First-principles data

| crystal | symmetry | case | theory | remark | result | experiment |
|---|---|---|---|---|---|---|
| GeCu2O4 | #15 | - | r²SCAN+rVV10 | - | largest spin moment on one atom 0.691 μB | GeCu2O4 (I41/amd): ordered moment 0.89 μB (for Cu, 2 K, neutron powder diffraction) |
| PrTeCl(100) | #129 | 6.6 Å thin film | PBEsol+SOC | - | largest spin moment on one atom 1.988 μB; largest orbital moment on one atom, in size 1.615 μB | - |
| Hf3Mn2Pd(110) | #123 | 9.0 Å thin film | r²SCAN+rVV10 | doubtful: the cells may differ in a second way, such as a distortion that only some of them made, so their differences needn't come from the stated change | largest spin moment on one atom 3.482 μB | - |
| RbLiTe | #129 | neutral hydrogen interstitial (H_i), supercell of 48 atoms | MN15-L | doubtful: differences from other cells or methods may come from unequal k-meshes, smearings or other settings | largest spin moment on one atom 0.262 μB | - |
| Cs2UI5Br | I4mm | - | DFT-HSE06 | - | largest spin moment on one atom 1.962 μB | - |
| Cu2FeSiSe4 | #42 | - | BEEF-vdW | - | largest spin moment on one atom 3.073 μB | - |
| MnZn2N3(110) | #36 | 9.4 Å thin film | DFT-HSE06 | not the ground state; doubtful: the result may have an error that comes from the set-up or the analysis | largest spin moment on one atom 2.090 μB | - |
| GdNbO4 | #15 | - | TASK | - | largest spin moment on one atom 6.748 μB | - |
| Ruddlesden-Popper Sr3Fe2O6 | I4/mmm | - | DFT-HSE06 | not the ground state | largest spin moment on one atom 4.000 μB | - |
| double perovskite Ba2YOsO6(110) | - | 5.9 Å thin film | DFT-HSE06 | not the ground state | largest spin moment on one atom 1.447 μB | - |
| NiNbO4 | #109 | - | SOGGA11 | - | largest spin moment on one atom 0.778 μB | - |
| Eu2O2S | P-3m1 | (11-20) surface, 7.7 Å film | DFT-PBEsol | doubtful: differences from other cells or methods may come from unequal k-meshes, smearings or other settings | largest spin moment on one atom 6.140 μB | - |